Calculated properties

[rigid-ion Morse (force field)] MnSnO3 (space group R3c) (remark: not the ground state): bulk modulus = 166 GPa [observed: MnSnO3 (perovskite, Pnma): bulk modulus 196 GPa (powder, isothermal, high-pressure phase, extrapolated to zero pressure, K' assumed 4, diamond anvil cell XRD)]
[DFT-r2SCAN] NbP (space group I41md): bulk modulus = 192 GPa [observed: bulk modulus 207 GPa (synchrotron XRD in a diamond anvil cell)]
[DFT-r2SCAN] CsCl-type AlCo: bulk modulus = 199 GPa [observed: bulk modulus 162 GPa (CsCl type)]
[DFT-PBE] NiO (space group #225) (remark: doubtful): bulk modulus = 209 GPa [observed: bulk modulus 189 GPa]
[GFN1-xTB (tight binding)] Al3PAs2 (space group #119), in the unit cell of Ga3PAs2: bulk modulus = 41 GPa
[PET-OMat-S (machine-learned potential)] Ga3B2N5 (space group #119): bulk modulus = 225 GPa
[PET-OMAD-S (machine-learned potential)] WHf3O8 (space group #115): bulk modulus = 196 GPa
[DFT-r2SCAN] zinc-blende MgSe: bulk modulus = 51 GPa [observed: MgSe (Fm-3m): bulk modulus 62.8 GPa (powder, energy-dispersive X-ray diffraction under pressure)]
[SevenNet-l3i5 (machine-learned potential)] Nb2LaKO6 (space group #123): bulk modulus = 167 GPa
[PET-OMAD-S+D3(BJ) (machine-learned potential)] PbGeSiN4 (space group #6): bulk modulus = 146 GPa
[MACE-MPA-0 (machine-learned potential)] Ca3NP (space group Pm-3m): bulk modulus = 69 GPa
[PW91] NiSi2 (space group Fm-3m): bulk modulus = 143 GPa
[PET-OMat-S (machine-learned potential)] MoRuSi (space group P-62m): bulk modulus = 241 GPa
[DFT-PBEsol] WNb3 (space group P4/mmm): bulk modulus = 213 GPa
[PET-MAD-S 1.6 (machine-learned potential)] W3Nb2 (space group #139): bulk modulus = 178 GPa
[DFT-PBEsol] InScY2N4 (space group #8): bulk modulus = 175 GPa